First-principles data

formula  symmetry  case  lab value  method  remark  result
Hf3S3Se2Te  P3m1  -  -  HSE06+D3(BJ)  -  density of states N(E) averaged over approximately E_F ± 0.2 eV 0.142 states/eV per atom
trirutile zinc tantalate  -  -  -  PBEsol  -  formation energy from the elements -2.61 eV atom⁻¹
ruthenium  -  +1.5% strain applied along the [112̄0] axis  unstrained Ru (P63/mmc): volume 13.55 Å³/atom (diffraction)  r2SCAN  -  volume 13.7 Å³/atom
CdBe₂Se₃  Cc, No. 9  -  -  r2SCAN  -  volume 20.5 Å³/atom
Ba4SbTe2I  P2  -  -  r2SCAN  -  volume 44.8 Å³/atom
Ni₄PdPtFe₂  P4/mmm, No. 123  -  -  SevenNet-0 (machine-learned potential)  without LO-TO splitting  ω_max(Γ) 209 cm-1
Sn₂AuCuLa  I4̄m2, No. 119  -  -  r2SCAN  -  volume 23.3 Å³/atom
Rh3PtCu3  R3m  on the lattice of Co3PtCu3  -  r2SCAN  -  density of states N(E) averaged over approximately E_F ± 0.2 eV 1.122 states/eV per atom
Al₃In₃As₄P₂  Cm, No. 8  at a pressure of 2 GPa  -  r2SCAN  -  direction-averaged hole mass m_h (harmonic mean) 0.267 mₑ
ZnB2SiO6  R-3  -  -  RPA@r²SCAN  -  formation energy from the elements -2.53 eV atom⁻¹
beta-Sn  I41/amd  -  a = 5.831, c = 3.182 Å (beta, tetragonal), density 7.3 g/cm³ (white tin, 293 K)  r2SCAN  -  lattice constant a 5.861 angstrom; cell length c 3.215 angstrom; density 7.139 g/cm^3; mean NN distance 3.039 angstrom; shortest Sn–neighbor distance in the first coordination shell 3.039 angstrom; longest Sn bond length in the first coordination shell 3.215 angstrom
Al₅Co₄W  P4/mmm, No. 123  -  -  LDA  doubtful: it includes the strain energy of another functional's geometry  formation energy from the elements -0.50 eV atom⁻¹
BiMgSeS  R3m, No. 160  -  -  PBEsol  -  formation energy from the elements -0.65 eV atom⁻¹
AlMn₂CrB₄  Pmmm, No. 47  -  -  PBEsol  -  volume 8.3 Å³/atom
Ga8As7Sb  R3  -  -  r2SCAN  -  formation energy from the elements -0.26 eV atom⁻¹
PbGaZn₄Ag₂Ba₂  C2, No. 5  [010] axis strained by -2.4%, remaining dimensions unchanged  -  WC  -  density of states N(E) averaged over approximately E_F ± 0.2 eV 0.444 states/eV per atom
Sn₂H₂Cl₄  P2₁/c, No. 14  -  -  LDA  -  volume 20.7 Å³/atom
WRhPtPd  P4mm  -  -  HSE06  -  computed band gap 0.00 eV
PbHg₂SiAs₄  I4̄2m, No. 121  -  -  PET-OMat-S (machine-learned potential)  -  elastic stiffness coefficient c44 29.84 GPa; VRH Poisson's ratio 0.331; polycrystalline longitudinal sound velocity 3.317 km/s; transverse sound velocity v_t of the polycrystalline aggregate 1.668 km/s; Θ_D (elastic) 183.0 K
NbPt3S8  C2/m  -  -  SOGGA  -  density of states N(E) averaged over approximately E_F ± 0.4 eV 0.270 states/eV per atom
Ag₂KAsO₄  I222, No. 23  -  -  r2SCAN  -  formation energy from the elements -1.17 eV atom⁻¹
V2WSi6  C222  -1% uniaxial strain along [001]  -  rMS-RPBEl  -  density of states N(E) averaged over approximately E_F ± 0.2 eV 0.415 states/eV per atom
Pd₄AuLu  F4̄3m, No. 216  -  -  PBEsol+U  -  computed band gap 0.00 eV
ordered Zr₀.₇₅Ti₀.₂₅Sb  P6̄m2, No. 187  P6̄m2 chemical order, 0% hetero-pairs  -  r2SCAN  -  density of states N(E) averaged over approximately E_F ± 0.4 eV 0.557 states/eV per atom; E − E(P3m1 ordering) 0.804 meV per atom